Simulation summary

compound & symmetry & system & theory & remark & result & experiment \\
\hline
fluorite-type PtAl$_{2}$ & - & - & revPBE & - & energy of formation -0.86 eV per atom & formation enthalpy = -252 kJ/mol, or -0.8706 eV/atom (quoted from the de Boer and Pretorius compilations) \\
rutile TiO$_{2}$ & P4$_{2}$/mnm, tetragonal & - & DFT (PBE) & - & volume 10.7 Å³ per atom & volume = 10.41 Å³/atom (diffraction) \\
ordered VSSe$_{0.5}$Te$_{0.5}$ & - & 2D form & DFT-LDA & - & energy of formation -0.76 eV per atom & - \\
HfVO4 & Pmc21 & - & DFT-LDA & - & lattice constant a 3.810 Å; lattice constant b 9.054 Å; lattice constant c 5.829 Å; density 4.846 g/cm³; mean distance to the nearest neighbour 1.855 Å; shortest distance from Hf to its first shell of neighbours 1.906 Å & - \\
ordered Pd$_{2}$Si$_{0.5}$Ge$_{0.5}$ & P$\bar{6}$m2, hexagonal & - & DFT (PBEsol) & - & density of states within about 0.2 eV of the Fermi level 0.471 states/eV per atom & - \\
N3 Nb1 Ta2 & P$\bar{6}$m2, hexagonal & +1.6% uniaxial strain along [1-100] & DFT (PBE) & - & mean transverse strain -0.325 % & - \\
W2SiN & P4/mmm & on the lattice of Nb2SiN & DFT (PBE) & - & density of states within about 0.2 eV of the Fermi level 0.907 states/eV per atom; mean Fermi velocity 3.773 10⁵ m/s & - \\
ordered RuGe$_{0.25}$Si$_{0.75}$ & R3, rhombohedral & - & DFT (PBEsol) & without LO-TO splitting & top optical phonon 437 cm⁻¹ & - \\
Ag3 Cu3 Sn2 & Pm, monoclinic & - & DFT (PBEsol) & - & lattice constant a 5.075 Å; lattice constant b 4.521 Å; lattice constant c 5.609 Å; density 9.700 g/cm³; mean distance to the nearest neighbour 2.736 Å; β of the conventional cell 91.07 ° & - \\
Bi1 Li1 Te2 & R$\bar{3}$m, rhombohedral & - & SevenNet-0 (machine-learned potential) & without LO-TO splitting & top optical phonon 220 cm⁻¹ & - \\
Au1 Bi1 In2 & F$\bar{4}$3m, cubic & - & DFT (PBE) & - & energy of formation 0.03 eV per atom & - \\
Hg1 Te1 & F$\bar{4}$3m, cubic & at 3 GPa & PBE+D3 & without LO-TO splitting & top optical phonon 127 cm⁻¹ & Hg1 Te1 (zinc blende, F-43m): highest zone-centre phonon = 116 cm⁻¹ (film, 1.5 K, resonant Raman scattering) \\
Al11 Ni1 Ta4 & C222, orthorhombic & - & EAM (force field) & doubtful: it relaxed to a cell whose proportions differ from the given one's by over 8% & volume 17.5 Å³ per atom & - \\
zinc-blende AlP & F-43m & on the lattice of GaP & DFT (PBEsol) & - & bulk modulus 93 GPa & unstrained AlP (F-43m): bulk modulus = 95 GPa \\
Nb1 O4 Ti1 & I$\bar{4}$m2, tetragonal & - & LAK & doubtful: it includes the strain energy of another functional's geometry & energy relative to the I41/a structure -72.04 meV/atom & - \\
Br1 F1 Sr1 & P6$_{3}$/mmc, hexagonal & - & SevenNet-l3i5 (machine-learned potential) & - & volume 23.8 Å³ per atom & - \\
ordered Sc$_{0.5}$In$_{0.5}$N & R$\bar{3}$m, rhombohedral & - & DFT (PBEsol) & - & bulk modulus 196 GPa & - \\
O6 Si2 Sn1 & C2, monoclinic & +2.4% biaxial strain in the (100) plane, other dimensions held & revPBE+D3(BJ) & - & hole mass (harmonic mean over directions) 3.028 m_e; energy relative to the unstrained cell 4.507 meV/atom; mean in-plane stress, positive in tension 2.049 GPa & - \\
N5 Sc4 Y1 & I4/mmm, tetragonal & - & DFT (PBEsol) & - & elastic constant C33 405.4 GPa; elastic constant C44 155.2 GPa; Poisson's ratio (Hill average) 0.194; longitudinal speed of sound in a polycrystal 9.208 km/s; transverse speed of sound in a polycrystal 5.673 km/s; elastic Debye temperature 817.4 K & - \\
HfOs & Pm-3m & +2% biaxial strain in the (111) plane & DFT (PBE) & - & density of states within about 0.2 eV of the Fermi level 0.140 states/eV per atom; energy relative to the unstrained cell 16.25 meV/atom; mean in-plane stress, positive in tension 7.515 GPa & - \\
NaNbO3 & Pm-3m & - & SevenNet-0 (machine-learned potential) & - & energy of formation -2.42 eV per atom & NaNbO3 (rhombic, Pbcm): formation enthalpy = -1325 kJ/mol (298 K) \\
ordered W$_{0.5}$Mo$_{0.5}$P$_{1.5}$Sb$_{0.5}$ & Cm, monoclinic & - & r2SCAN meta-GGA & - & mean distance from the Sb site to its 4 nearest neighbours 2.647 Å & - \\
PbSi2Ge3 & Cm & on the lattice of SnSi2Ge3 & DFT (PBEsol) & - & density of states within about 0.4 eV of the Fermi level 0.124 states/eV per atom & - \\
As2 Ge1 S2 Te2 & I$\bar{4}$m2, tetragonal & - & DFT (PBE) & doubtful: it includes the strain energy of another functional's geometry & energy of formation 0.11 eV per atom & - \\
ordered Ta$_{0.5}$Nb$_{0.5}$O$_{2}$ & Cmmm, orthorhombic & at 6 GPa & DFT (PBEsol) & - & lattice constant a 6.924 Å; lattice constant b 6.933 Å; lattice constant c 2.855 Å; density 8.185 g/cm³; mean distance to the nearest neighbour 1.995 Å; shortest distance from O to its first shell of neighbours 1.983 Å & - \\
LuGaO3 & P63/mmc & -0.8% biaxial strain in the (11-20) plane & HSE06@PBE & - & calculated smallest direct gap 4.480 eV & - \\
Sr2TiSnO6 & I4/m & -1.6% uniaxial strain along [100] & MACE-MPA-0 (machine-learned potential) & - & energy relative to the unstrained cell 2.243 meV/atom; uniaxial stress, positive in tension -3.497 GPa & - \\
Hf3TiS8 & - & sheet & DFT (PBEsol) & - & lowest optical phonon at the zone centre (negative if imaginary) -51.76 cm⁻¹ & - \\
ordered Sn$_{0.5}$Ge$_{0.5}$ & R3m, rhombohedral & +1.6% biaxial strain in the (0001) plane & GFN1-xTB (tight binding) & - & volume 29.0 Å³ per atom & - \\
Cd3 Hg3 Se1 Te5 & Cm, monoclinic & - & DFT (PBEsol) & - & lattice constant a 23.62 Å; lattice constant b 4.571 Å; lattice constant c 7.882 Å; density 6.848 g/cm³; mean distance to the nearest neighbour 2.760 Å; β of the conventional cell 109.3 ° & - \\
Mo1 S1 Te1 & - & 2D form, +2% biaxial strain in its plane & DFT (PBE) & - & mean distance to the nearest neighbour 2.547 Å; height between the outermost atoms 3.329 Å; shortest distance from Mo to its first shell of neighbours 2.456 Å; longest distance from Mo to its first shell of neighbours 2.731 Å & - \\
BaPd2Bi2 & P4/mmm & - & r2SCAN meta-GGA & - & volume 27.8 Å³ per atom & - \\